First-principles data

When Ti3O5 (C2/m) is measured, the refractive index is 2.32 (at 589 nm, greatest principal value). Within PBEsol+U, gamma-Ti3O5 in C2/c is found to have an ε∞ of 5.88, an ε0 − ε∞ of 32.7, an optical refractive index of 2.43, a refractive index anisotropy (Δn) of 0.162, a sub-gap reflectivity R of 0.173 and an electronic polarizability of 13.1 Å³ per formula unit.
Ca2MnVO7 in Cm, #8 was studied in r2SCAN+U and HSE06, where its ε∞ equals 3.48, its ε0 − ε∞ equals 6.36, its optical refractive index equals 1.86, its refractive index anisotropy (Δn) equals 0.081, its sub-gap reflectivity R equals 0.091 and its electronic polarizability equals 17.2 Å³ per formula unit.
Within r2SCAN, ScInO3 in R-3 is found to have an ε∞ of 4.32, an ε0 − ε∞ of 10.6, an optical refractive index of 2.08, a refractive index anisotropy (Δn) of 0.062, a sub-gap reflectivity R of 0.123 and an electronic polarizability of 7.65 Å³ per formula unit.
BaY2Te4 in Pnma was studied in r2SCAN and r2SCAN+rVV10, where its ε∞ equals 7.51, its ε0 − ε∞ equals 7.41, its optical refractive index equals 2.74, its refractive index anisotropy (Δn) equals 0.078, its sub-gap reflectivity R equals 0.217 and its electronic polarizability equals 40.4 Å³ per formula unit.
wurtzite magnesium telluride was studied in r2SCAN and r2SCAN+rVV10, where its ε∞ equals 4.96, its ε0 − ε∞ equals 2.27, its optical refractive index equals 2.23, its refractive index anisotropy (Δn) equals 0.022, its sub-gap reflectivity R equals 0.144 and its electronic polarizability equals 9.08 Å³ per formula unit.
V2SiO5 in Fddd, #70 was studied in PBEsol+U, where its ε∞ equals 4.64, its ε0 − ε∞ equals 5.06, its optical refractive index equals 2.15, its refractive index anisotropy (Δn) equals 0.113, its sub-gap reflectivity R equals 0.134 and its electronic polarizability equals 11.7 Å³ per formula unit.
MgCd4O5 in I4/m, #87 was studied in r2SCAN, where its ε∞ equals 5.17, its ε0 − ε∞ equals 19.3, its optical refractive index equals 2.27, its refractive index anisotropy (Δn) equals 0.033, its sub-gap reflectivity R equals 0.151 and its electronic polarizability equals 17.2 Å³ per formula unit.
Within r2SCAN and r2SCAN+rVV10, C4H12AgNS5 in Cc is found to have an ε∞ of 3.49, an ε0 − ε∞ of 1.09, an optical refractive index of 1.87, a refractive index anisotropy (Δn) of 0.272, a sub-gap reflectivity R of 0.092 and an electronic polarizability of 30.5 Å³ per formula unit.
K3GeO3(NH2) in P-1, #2 was studied in HSE06, where its ε∞ equals 2.55, its optical refractive index equals 1.60, its refractive index anisotropy (Δn) equals 0.010, its sub-gap reflectivity R equals 0.053 and its electronic polarizability equals 12.0 Å³ per formula unit.
Ba4MnTaO8 in Cmmm, #65 was studied in HSE06, where its ε∞ equals 4.14, its optical refractive index equals 2.04, its refractive index anisotropy (Δn) equals 0.060, its sub-gap reflectivity R equals 0.116 and its electronic polarizability equals 27.1 Å³ per formula unit.
Within r2SCAN and r2SCAN+rVV10, RbSm2CuSe4 in Cmcm is found to have an ε∞ of 6.64, an ε0 − ε∞ of 7.93, an optical refractive index of 2.58, a refractive index anisotropy (Δn) of 0.230, a sub-gap reflectivity R of 0.194 and an electronic polarizability of 33.6 Å³ per formula unit.
Within HSE06, MgHfWO6 in P42nm, #102 is found to have an ε∞ of 4.41, an optical refractive index of 2.10, a refractive index anisotropy (Δn) of 0.074, a sub-gap reflectivity R of 0.126 and an electronic polarizability of 13.2 Å³ per formula unit.
Ca3Fe2O5Cl2 in I4/mmm, #139 was studied in HSE06, where its ε∞ equals 4.15, its optical refractive index equals 2.04, its refractive index anisotropy (Δn) equals 0.092, its sub-gap reflectivity R equals 0.117 and its electronic polarizability equals 20.8 Å³ per formula unit.
Within HSE06, BiNi2InO6 in R3, #146 is found to have an ε∞ of 5.22, an optical refractive index of 2.28, a refractive index anisotropy (Δn) of 0.065, a sub-gap reflectivity R of 0.153 and an electronic polarizability of 16.2 Å³ per formula unit.
Within HSE06, Mg2HfO4 in C2/m, #12 is found to have an ε∞ of 3.07, an optical refractive index of 1.75, a refractive index anisotropy (Δn) of 0.162, a sub-gap reflectivity R of 0.075 and an electronic polarizability of 8.69 Å³ per formula unit.
Ag2GeS3 in Imm2, #44 was studied in HSE06, where its ε∞ equals 6.58, its optical refractive index equals 2.57, its refractive index anisotropy (Δn) equals 0.057, its sub-gap reflectivity R equals 0.193 and its electronic polarizability equals 20.7 Å³ per formula unit.
Within r2SCAN, BaSnGeO5 in C2/c, #15 is found to have an ε∞ of 3.60, an ε0 − ε∞ of 8.08, an optical refractive index of 1.90, a refractive index anisotropy (Δn) of 0.059, a sub-gap reflectivity R of 0.096 and an electronic polarizability of 12.8 Å³ per formula unit.
Within r2SCAN, CaYAl3O7 in Cmm2, #35 (remark: has imaginary modes) is found to have an ε∞ of 3.07, an ε0 − ε∞ of 8.65, an optical refractive index of 1.75, a refractive index anisotropy (Δn) of 0.029, a sub-gap reflectivity R of 0.075 and an electronic polarizability of 14.5 Å³ per formula unit.
Ag(O2)2F in C2/m, #12 was studied in r2SCAN+rVV10 and HSE06, where its ε∞ equals 2.89, its ε0 − ε∞ equals 1.10, its optical refractive index equals 1.70, its refractive index anisotropy (Δn) equals 0.219, its sub-gap reflectivity R equals 0.067 and its electronic polarizability equals 7.64 Å³ per formula unit.
Within r2SCAN+U and HSE06, CaCu3Cr2Sb2O12 in Pn-3, #201 is found to have an ε∞ of 4.60, an ε0 − ε∞ of 8.29, an optical refractive index of 2.14, a refractive index anisotropy (Δn) of 0.000, a sub-gap reflectivity R of 0.133 and an electronic polarizability of 27.0 Å³ per formula unit.
Within HSE06, trirutile LiFe2F6 in P42nm, #102 is found to have an ε∞ of 2.53, an optical refractive index of 1.59, a refractive index anisotropy (Δn) of 0.098, a sub-gap reflectivity R of 0.052 and an electronic polarizability of 8.16 Å³ per formula unit.
Within HSE06, VP2O7 in P21, #4 is found to have an ε∞ of 3.34, an optical refractive index of 1.83, a refractive index anisotropy (Δn) of 0.156, a sub-gap reflectivity R of 0.086 and an electronic polarizability of 13.2 Å³ per formula unit.
Within HSE06, GaSiO3 in P-31m, #162 is found to have an ε∞ of 3.21, an optical refractive index of 1.79, a refractive index anisotropy (Δn) of 0.052, a sub-gap reflectivity R of 0.081 and an electronic polarizability of 5.79 Å³ per formula unit.
Within HSE06, HgP2 in Pna21, #33 is found to have an ε∞ of 10.3, an optical refractive index of 3.22, a refractive index anisotropy (Δn) of 0.027, a sub-gap reflectivity R of 0.276 and an electronic polarizability of 12.5 Å³ per formula unit.
As measured, GeO2 (P42/mnm) has an electronic permittivity of 4.4 (along c). As measured, GeO2 (hexagonal, P3121) has a size of the birefringence of 0.04. As measured, GeO2 (quartz, P3121) has a refractive index of 1.735. Within HSE06, germanium(IV) oxide in C2, #5 is found to have an ε∞ of 2.51, an optical refractive index of 1.58, a refractive index anisotropy (Δn) of 0.005, a sub-gap reflectivity R of 0.051 and an electronic polarizability of 3.88 Å³ per formula unit.
1T-Li2MnO2 was studied in r2SCAN+U and HSE06, where its ε∞ equals 3.44, its ε0 − ε∞ equals 9.65, its optical refractive index equals 1.86, its refractive index anisotropy (Δn) equals 0.039, its sub-gap reflectivity R equals 0.090 and its electronic polarizability equals 4.91 Å³ per formula unit.
Within HSE06, scandium(III) iodide in R-3, #148 is found to have an ε∞ of 4.62, an optical refractive index of 2.15, a refractive index anisotropy (Δn) of 0.164, a sub-gap reflectivity R of 0.133 and an electronic polarizability of 19.8 Å³ per formula unit.
Within r2SCAN and PBEsol+U, LuCu2O4 in C2/c, #15 is found to have an ε∞ of 9.31, an ε0 − ε∞ of 6.31, an optical refractive index of 3.05, a refractive index anisotropy (Δn) of 0.918, a sub-gap reflectivity R of 0.256 and an electronic polarizability of 12.9 Å³ per formula unit.
Within r2SCAN, BaCdAs2O7 in P-1 is found to have an ε∞ of 3.24, an ε0 − ε∞ of 7.01, an optical refractive index of 1.80, a refractive index anisotropy (Δn) of 0.036, a sub-gap reflectivity R of 0.082 and an electronic polarizability of 16.4 Å³ per formula unit.
ZnFe(CO3)2 in P-1, #2 was studied in r2SCAN+U and HSE06, where its ε∞ equals 3.14, its ε0 − ε∞ equals 5.34, its optical refractive index equals 1.77, its refractive index anisotropy (Δn) equals 0.223, its sub-gap reflectivity R equals 0.078 and its electronic polarizability equals 9.51 Å³ per formula unit.
Within r2SCAN and r2SCAN+rVV10, bismuth tetrathiophosphate in Ibca, #73 (remark: has imaginary modes) is found to have an ε∞ of 7.49, an optical refractive index of 2.74, a refractive index anisotropy (Δn) of 0.034, a sub-gap reflectivity R of 0.216, an electronic polarizability of 23.4 Å³ per formula unit and an ωLO,max of 579 1/cm.
Within HSE06, dipotassium tetrabromozincate in P21, #4 is found to have an ε∞ of 2.76, an optical refractive index of 1.66, a refractive index anisotropy (Δn) of 0.007, a sub-gap reflectivity R of 0.062 and an electronic polarizability of 19.8 Å³ per formula unit.